DFT results

Sc2SeO6 (P212121) / DD-RSH-CAM with spin-orbit coupling / calculated energy band gap: 5.95 eV
Dy4GaS2 (Cmcm, no. 63) / r2SCAN / D_calc: 7.82 g/cc / energy relative to competing phases: 5 meV atom⁻¹ / D(EF): 0.58 per eV per atom
MgGa2SnN4 (Pmn21), temperature: 300, grain: 20 / HSE06 / lattice part of the thermal conductivity parallel to c at room temperature (Boltzmann transport theory, HSE06 hybrid DFT): 67.06 W/m·K
ZnRh2O4 spinel, temperature: 300 / PBEsol / lattice thermal conductivity along the most conductive direction at room temperature from the Boltzmann transport equation with PBEsol: 45.16 W/m·K / average lattice thermal conductivity of the isotopically pure crystal at room temperature (BTE, PBEsol): 46.99 W/m·K / four-phonon scattering fraction for heat-carrying phonons at room temperature (BTE, PBEsol): 7.6 % / phonon mean free path at 50% cumulative lattice thermal conductivity at room temperature (BTE, PBEsol): 134.5 nm / κL along a at room temperature (PBEsol, phonon BTE): 45.16 W/m·K / PBEsol phonon thermal conductivity in the b direction at room temperature from Boltzmann transport theory: 45.16 W/m·K
Ho2CF2 (P-3m1) / HSE06+D3 / average volume per atom: 14.0 Å^3/atom
β-Lu2Si2O7 / r2SCANh / enthalpy of formation: -3.52 eV/atom
ternary skutterudite Rh2Ge3S3 (R-3, no. 148) / AMSET without the carriers' screening of phonons (r2SCAN's bands fitted to HSE06's, with spin-orbit coupling) / AMSET-calculated hole mobility μh at 600 K: 117 cm²/Vs / maximum p-type power factor at 600 K from AMSET: 11.1 μW/(cm K²) / Seebeck coefficient calculated with AMSET at 600 K and a hole concentration of 10¹⁹ cm⁻³: 239 μV K⁻¹ / dimensionless figure of merit at 600 K, optimized over hole concentration, for an assumed phonon thermal conductivity: 0.46 / AMSET hole mobility along the second-best axis at 600 K: 113 cm²/Vs / inverse hole lifetime due to polar phonons in the impurity-free crystal at 600 K: 45.0 per ps
Y2V3O9 (P21) / r2SCAN+U / calculated smallest valence-to-conduction band separation at the same k-point: 0.66 eV
Na2Ca3I8 (R-3m, no. 166) / HSE06 / enthalpy of formation: -1.67 eV/atom
CuAlTe2 (I-42d) / Boltzmann equation in r2SCAN / proportion of κL due to wave-like phonon tunnelling at room temperature (Boltzmann equation, r2SCAN): 1.13 % / κL,max/κL,min at room temperature (r2SCAN, BTE): 1.01 / smallest principal value of the lattice thermal conductivity tensor at room temperature calculated with the r²SCAN functional: 9.80 W/m·K / mean phonon Γ/ω at room temperature (r2SCAN BTE): 1.07 % / average κL at room temperature (BTE, r2SCAN): 9.85 W/m·K; vs measured: thermal conductivity = 0.0325 W/(cm K) (chalcopyrite)
Ag2ZrTeO6 (R-3) / PBE0 / enthalpy of formation: -1.48 eV/atom
Fe3Co2 (R-3m, no. 166) / PBEsol / average transport spin polarization P (phonon scattering only): 86 % / largest phonon-limited transport spin polarisation along any direction: 87 % / magnitude of the mean phonon-limited current spin polarization: 86 % / intrinsic (phonon-limited) resistivity along the easy transport direction at room temperature: 2.36 uOhm cm
CaH4P2O8 (01-1) surface (P-1, no. 2) / r2SCAN+rVV10 / surface energy: 0.51 J/m²
rankinite (Ca3Si2O7), (10-1) surface / r2SCAN / surface energy: 0.98 J/m²
Sc7As3Te6 (C2/m, no. 12) / r2SCAN+rVV10 / D_calc: 5.23 g/cc / energy relative to competing phases: 16 meV atom⁻¹ / crystal binding energy relative to isolated atoms: 4.85 eV/atom / D(EF): 0.11 per eV per atom
Ca7In3N2 (Cmmm) / r2SCAN / magnetic moment per atom: 0.00 μB/atom
SrPd2Sn4 (111) surface (Cmcm, no. 63) / r2SCAN+rVV10 / surface energy: 1.02 J/m²
C15b HfNi5 / OFR2 / magnetic moment per atom: 0.00 μB/atom
orthorhombic MgSiN2 / AMSET without the carriers' screening of phonons (r2SCAN's bands fitted to HSE06's, with spin-orbit coupling) / AMSET-calculated hole mobility μh at 600 K: 6 cm²/Vs / maximum p-type power factor at 600 K from AMSET: 6.3 μW/(cm K²) / Seebeck coefficient calculated with AMSET at 600 K and a hole concentration of 10¹⁹ cm⁻³: 484 μV K⁻¹ / dimensionless figure of merit at 600 K, optimized over hole concentration, for an assumed phonon thermal conductivity: 0.33 / AMSET hole mobility along the second-best axis at 600 K: 4 cm²/Vs / inverse hole lifetime due to polar phonons in the impurity-free crystal at 600 K: 146.0 per ps
BaAu4Ga4 (P42/nmc, no. 137) / r2SCAN / enthalpy of formation: -0.47 eV/atom
LaIrIn2 (Cmcm, no. 63) / r2SCAN / D_calc: 9.96 g/cc / energy relative to competing phases: -10 meV atom⁻¹ / crystal binding energy relative to isolated atoms: 4.66 eV/atom / D(EF): 0.46 per eV per atom
Sr2Ni (C2/m) / r2SCAN+rVV10, from the optical spectrum / plasma frequency ωp of the free electrons: 1.90 eV
CuZn2AlS4 (I-42m, no. 121) / r2SCAN+rVV10 / D_calc: 3.87 g/cc / energy relative to competing phases: 1 meV atom⁻¹ / crystal binding energy relative to isolated atoms: 3.91 eV/atom
zircon-type TmVO4 / r2SCAN / maximum phonon frequency ω_max at the Gamma point (no NAC): 927 cm^-1 / Raman shift of the strongest line from 700 to 1400 cm⁻¹: 927 cm^-1 / Raman efficiency of the most intense line between 700 and 1400 cm⁻¹: 393.7 10⁻⁹ per cm and steradian / peak area of the strongest Raman mode in the 700–1400 cm⁻¹ region normalized to the area of the entire spectrum: 35 % / total Raman scattering efficiency in the 700–1400 cm⁻¹ range (excluding LO modes): 599.4 10⁻⁹ per cm and steradian; vs measured: highest zone-centre phonon = 894 cm⁻¹ (Raman)